[GGA-PBEsol] Hf2MoSiC4 (P3m1): length of lattice vector a = 3.381 Å, unit-cell edge length c = 10.91 Å
[r²SCAN] Li2AgSn (F-43m), Pd on the Ag site (PdAg), 1 out of 8: length of lattice vector a = 6.508 Å, average distance from the dopant site to its 8 nearest neighbors = 2.773 Å, change in cell volume per atom = -1.188 %
[GGA-PBEsol] CuAu-ordered GaAlN2, Ge on the Ga site (GeGa), 12.5% Ge substitution: length of lattice vector a = 3.143 Å, unit-cell edge length c = 4.439 Å, average distance from the dopant site to its 4 nearest neighbors = 1.895 Å, change in cell volume per atom = 0.377 %
[rev-vdW-DF2] β-TiCl3 (P6_3/mcm): length of lattice vector a = 6.176 Å, unit-cell edge length c = 5.637 Å [experimental value: a = 6.27, c = 5.82 Å (powder)]
[GGA-PBEsol] ZrTiNbN3 (Imm2): length of lattice vector a = 3.089 Å, lattice parameter b = 4.392 Å, unit-cell edge length c = 9.333 Å, D_calc = 7.187 g/cm3, average nearest-neighbor distance ⟨dNN⟩ = 2.156 Å, closest atom–atom distance = 2.109 Å
[r²SCAN] wurtzite HgS: length of lattice vector a = 4.195 Å, unit-cell edge length c = 6.843 Å, D_calc = 7.410 g/cm3, average nearest-neighbor distance ⟨dNN⟩ = 2.565 Å, mean Hg–neighbor distance (4 nearest neighbors) = 2.568 Å [experimental value: HgS (cinnabar, P3121): density = 8.2 g/cm³ (calculated from cell data, X-ray cell)]
[GGA-PBEsol] Mg3CdO4 (Pm): length of lattice vector a = 5.293 Å, lattice parameter b = 3.333 Å, unit-cell edge length c = 5.852 Å, D_calc = 4.011 g/cm3, average nearest-neighbor distance ⟨dNN⟩ = 1.993 Å, mean Cd–neighbor distance (4 nearest neighbors) = 2.175 Å
[GGA-PBEsol] Sc3AlN4 (R-3m): length of lattice vector a = 3.096 Å, unit-cell edge length c = 30.16 Å, D_calc = 4.334 g/cm3, average nearest-neighbor distance ⟨dNN⟩ = 2.173 Å, closest atom–atom distance = 2.113 Å
[GGA-PBE] B2 LaMg (Pm-3m): length of lattice vector a = 3.968 Å, D_calc = 4.338 g/cm3, average nearest-neighbor distance ⟨dNN⟩ = 3.436 Å, mean Mg–neighbor distance (8 nearest neighbors) = 3.436 Å [experimental value: a = 3.965 Å (CsCl type, 298 K)]
[GGA-PBEsol] double perovskite Cs2AgInBr6 (Fm-3m): length of lattice vector a = 10.91 Å, D_calc = 4.944 g/cm3, average nearest-neighbor distance ⟨dNN⟩ = 2.935 Å, mean Br–neighbor distance (2 nearest neighbors) = 2.729 Å [experimental value: a = 11 Å (cubic double perovskite, powder, XRD)]
[r²SCAN] Hf2ZrTiO8 (I-42m): length of lattice vector a = 5.010 Å, unit-cell edge length c = 10.41 Å
[r²SCAN] In6P2As3Sb (Cm): length of lattice vector a = 18.80 Å, lattice parameter b = 4.325 Å, unit-cell edge length c = 8.665 Å, D_calc = 5.316 g/cm3, average nearest-neighbor distance ⟨dNN⟩ = 2.610 Å, ∠(a, c) of the conventional cell = 103.3 deg
[GGA-PBE] trigonal SrGe2: length of lattice vector a = 4.169 Å, unit-cell edge length c = 5.179 Å [experimental value: a = 4.104, c = 5.165 Å (experimental value quoted from Evers et al.)]
[GGA-PBEsol] Ti2SiGe (Cmmm), Nb on the Ti site (NbTi), 25% Nb substitution: length of lattice vector a = 3.606 Å, lattice parameter b = 4.488 Å, unit-cell edge length c = 7.508 Å, average distance from the dopant site to its 12 nearest neighbors = 2.813 Å, change in cell volume per atom = 2.287 %
[GGA-PBEsol] ZrNiSn half-Heusler: length of lattice vector a = 6.070 Å [experimental value: a = 6.11 Å (half-Heusler, MgAgAs type)]
[GGA-PBEsol] Chevrel-phase Mo6TlSe8, S on the Se site (SSe) (3-fold site), 1 out of 16: length of lattice vector a = 9.471 Å, unit-cell edge length c = 12.04 Å, average distance from the dopant site to its 3 nearest neighbors = 2.374 Å, change in cell volume per atom = -0.664 %
[GGA-PBE] rutile MgF2, at a (001) biaxial strain of -1.6%: length of lattice vector a = 4.609 Å, unit-cell edge length c = 3.117 Å [experimental value: unstrained MgF2 (rutile, P42/mnm): a = 4.64, c = 3.06 Å]
[GGA-PBEsol] PdPtTe2 (Pmmm): length of lattice vector a = 3.954 Å, lattice parameter b = 3.966 Å, unit-cell edge length c = 6.713 Å
[GGA-PBEsol] Sn3SiS8, 2D sheet: length of lattice vector a = 6.148 Å, lattice parameter b = 7.111 Å, out-of-plane distance between the outermost atoms = 2.980 Å
[GGA-PBEsol] TiSiO4 (C2), Hf on the Ti site (HfTi), 1 out of 6: length of lattice vector a = 9.188 Å, lattice parameter b = 5.200 Å, unit-cell edge length c = 9.240 Å, average distance from the dopant site to its 4 nearest neighbors = 1.934 Å, change in cell volume per atom = 1.495 %
[r²SCAN] TaNbN (P31m), F on the N site (FN) (site 2 of 2), 1 out of 9: length of lattice vector a = 5.315 Å, unit-cell edge length c = 5.000 Å, average distance from the dopant site to its 6 nearest neighbors = 2.271 Å, change in cell volume per atom = 1.421 %
[GGA-PBEsol] CdSeO3 (Pnma): length of lattice vector a = 6.285 Å, lattice parameter b = 8.082 Å, unit-cell edge length c = 5.320 Å, D_calc = 5.884 g/cm3, average nearest-neighbor distance ⟨dNN⟩ = 1.838 Å, mean Cd–neighbor distance (6 nearest neighbors) = 2.328 Å [experimental value: a = 6.277, b = 8.085, c = 5.294 Å (298 K, diffraction, on the paper's own axes)]
[GGA-PBEsol] AuCu3-type MgPd3: length of lattice vector a = 3.910 Å
[GGA-PBEsol] hexagonal GaP: length of lattice vector a = 3.832 Å, unit-cell edge length c = 6.318 Å [experimental value: GaP (P63mc): a = 3.839, c = 6.34 Å (nanostructure, powder X-ray diffraction)]